Computed values

Compound, Space group, Case, Method, Remark, Result, observed
Ce₂O₂Cl₅, "Cmmm, no. 65", -0.75% biaxial strain in the (010) plane, MS0, doubtful, density of states N(E) averaged over approximately EF ± 0.2 eV 0.693 states/eV per atom, -
TaCu₃Al, "Cmcm, no. 63", -, optB88-vdW, -, density of states N(E) averaged over approximately EF ± 0.2 eV 0.383 states/eV per atom, -
Rb2PdPtO4, Amm2, "+2.4% biaxial strain in the (100) plane, other dimensions held", LDA, -, density of states N(E) averaged over approximately EF ± 0.2 eV 0.735 states/eV per atom; strain energy per atom 5.517 meV atom⁻¹; mean in-plane normal stress in the tension-positive convention 1.774 GPa, -
L12 Fe₃Ga, -, -, HSE06, -, density of states N(E) averaged over approximately EF ± 0.2 eV 0.404 states/eV per atom; DOS spin polarization near EF -39.29 %; largest local spin magnetic moment μ_spin 2.865 μB, Fe3Ga (Fm-3m): ordered moment 2.5 μB (for Fe)
WAu₃, "Pmmn, no. 59", +0.75% uniaxial strain along [010], LAK, -, density of states N(E) averaged over approximately EF ± 0.2 eV 1.007 states/eV per atom, -
Ti₄MoRu₃, "P4/mmm, no. 123", -, LDA, -, density of states N(E) averaged over approximately EF ± 0.2 eV 0.635 states/eV per atom, -
InAg₂SnBi, "C2/m, no. 12", -, TM, -, density of states N(E) averaged over approximately EF ± 0.2 eV 0.409 states/eV per atom, -
ordered Sn₀.₃₇₅Ge₀.₃₇₅Si₀.₂₅, "R3m, no. 160", -, HSE06, -, density of states N(E) averaged over approximately EF ± 0.2 eV 0.088 states/eV per atom, -
MgLa₂, "I4/mmm, no. 139", -, mBEEF, -, density of states N(E) averaged over approximately EF ± 0.2 eV 1.092 states/eV per atom; average Fermi velocity 3.501 10⁵ m/s, -
Bi₄Sb₃Se, "Pm, no. 6", -, HSE06, doubtful: it relaxed to a cell whose proportions differ from the given one's by over 8%, density of states N(E) averaged over approximately EF ± 0.2 eV 0.344 states/eV per atom, -
Zr₂NiSi₂, "Immm, no. 71", -, PBEsol, -, density of states N(E) averaged over approximately EF ± 0.2 eV 0.690 states/eV per atom, -
D022 VAl₃, -, -, r2SCAN+rVV10, -, density of states N(E) averaged over approximately EF ± 0.2 eV 0.213 states/eV per atom; average Fermi velocity 2.037 10⁵ m/s, -
Mn₅Ir₄, "I4/mmm, no. 139", at 3 GPa, vdW-DF-cx, not the ground state; doubtful, density of states N(E) averaged over approximately EF ± 0.2 eV 0.912 states/eV per atom; DOS spin polarization near EF 8.25 %; largest local spin magnetic moment μ_spin 2.294 μB, -
double perovskite Sr₂FeMoO₆, "I4/m, no. 87", -, mBEEF, -, density of states N(E) averaged over approximately EF ± 0.2 eV 0.178 states/eV per atom; DOS spin polarization near EF -100 %; largest local spin magnetic moment μ_spin 3.926 μB, -
UNTe, P4/nmm, -, HSE06+D3(BJ), -, density of states N(E) averaged over approximately EF ± 0.2 eV 0.125 states/eV per atom; DOS spin polarization near EF 87.10 %; largest local spin magnetic moment μ_spin 1.191 μB, -
Au₄InSb₃, "Cmmm, no. 65", +1.5% biaxial strain in the (010) plane, r²SCAN, -, density of states N(E) averaged over approximately EF ± 0.2 eV 0.437 states/eV per atom; strain energy per atom 5.760 meV atom⁻¹; mean in-plane normal stress in the tension-positive convention 2.542 GPa, -
HfTiAl, "P6₃/mmc, no. 194", -, HSE06, -, density of states N(E) averaged over approximately EF ± 0.2 eV 0.727 states/eV per atom, -
Hf₂ScN, "P6₃/mmc, no. 194", -, AM05, -, density of states N(E) averaged over approximately EF ± 0.2 eV 1.023 states/eV per atom, -
YZnSn, P63/mmc, +1% biaxial strain in the (0001) plane, r2SCAN+D3(BJ), -, density of states N(E) averaged over approximately EF ± 0.2 eV 0.429 states/eV per atom; mean in-plane normal stress in the tension-positive convention 1.320 GPa, -
LaAuGa₆, "P4/mmm, no. 123", +1.5% biaxial strain in the (001) plane, r²SCAN, -, density of states N(E) averaged over approximately EF ± 0.2 eV 0.254 states/eV per atom; strain energy per atom 3.873 meV atom⁻¹; mean in-plane normal stress in the tension-positive convention 1.969 GPa, -
TaIrNi2, P4/mmm, on the lattice of TaCoNi2, BLYP, -, density of states N(E) averaged over approximately EF ± 0.2 eV 0.286 states/eV per atom; average Fermi velocity 3.047 10⁵ m/s; largest local spin magnetic moment μ_spin 0.000 μB, -
VTaSiC₃, "P3m1, no. 156", -0.5% uniaxial strain along [1-100], v2-sregTM, -, density of states N(E) averaged over approximately EF ± 0.2 eV 0.467 states/eV per atom, -
Mg₃Pd₄Ga₂, "P3̄m1, no. 164", "+2.4% biaxial strain in the (0001) plane, other dimensions held", LDA, doubtful, density of states N(E) averaged over approximately EF ± 0.2 eV 0.381 states/eV per atom, -
ordered Zr₀.₅Ti₀.₅Te₂, "P2/m, no. 10", +2% uniaxial strain along [001], r2SCAN+D3(BJ), -, density of states N(E) averaged over approximately EF ± 0.2 eV 0.306 states/eV per atom; strain energy per atom 2.687 meV atom⁻¹; stress along the uniaxial loading direction (positive for tension) 1.510 GPa, -
CoNiGe₂Si₂, "R3m, no. 160", at 7.5 GPa, r²SCAN, -, density of states N(E) averaged over approximately EF ± 0.2 eV 0.191 states/eV per atom, -
ZrW₂HfC₄, "C2/m, no. 12", on the lattice of ZrW2TaC4, PBEsol, -, density of states N(E) averaged over approximately EF ± 0.2 eV 0.283 states/eV per atom, -
ordered BaMg₀.₇₅Cd₀.₂₅, "P4/mmm, no. 123", -, r²SCAN, -, density of states N(E) averaged over approximately EF ± 0.2 eV 0.791 states/eV per atom; G_Hill 10.42 GPa; VRH Young's modulus 26.16 GPa; second-order elastic constant C11 24.48 GPa; second-order elastic constant C12 14.11 GPa; second-order elastic constant C13 14.88 GPa, -
HfTaSnSe₆, "P3m1, no. 156", -, LDA, -, density of states N(E) averaged over approximately EF ± 0.2 eV 0.288 states/eV per atom, -
ZnGeSe, "P3m1, no. 156", -, r²SCAN, -, density of states N(E) averaged over approximately EF ± 0.2 eV 0.312 states/eV per atom; average Fermi velocity 8.241 10⁵ m/s, -
Ba₂PtO₂F₂, "I4/mmm, no. 139", -, r2SCAN+SOC, -, density of states N(E) averaged over approximately EF ± 0.2 eV 0.220 states/eV per atom, -
Ti₃Ni₂Zn, "P4/mmm, no. 123", +2.25% shear strain between [001] and [110], rVV10, -, density of states N(E) averaged over approximately EF ± 0.2 eV 1.358 states/eV per atom, -
Ti4NiAg, P4/mmm, -2% biaxial strain in the (110) plane, r2SCAN+rVV10, -, density of states N(E) averaged over approximately EF ± 0.2 eV 0.607 states/eV per atom; strain energy per atom 6.577 meV atom⁻¹; mean in-plane normal stress in the tension-positive convention -3.751 GPa, -